Calculated properties

Fe4O5 [Cmcm]; revPBE; volume: 10 Å^3/atom; vs expt.: volume 9.94 Å³/atom (diffraction)
intermetallic Zr5Pb3 [P63/mcm]; DFT-LDA; volume: 22 Å^3/atom; vs expt.: volume 23.04 Å³/atom (diffraction)